Task: estimate the GGA-PBEsol result for the (110) surface of CdSn3Se4 (space group P4/mmm) (8.8 Å film).
Answer: density of states N(E) averaged over approximately E_F ± 0.2 eV 0.087 states/eV per atom

Q: What does r²SCANh give for a neutral zinc interstitial (Zn_i) in MgO2Zn (space group Pmc2_1) (32-atom cell)?
A: The theoretical maximum bandgap in the neighbourhood of the Fermi energy is 1.770 eV and the theoretical occupied-unoccupied gap is 1.184 eV.
Measurements on MgO2Zn (alloy, P63mc) find a band gap of 4.5 eV (film).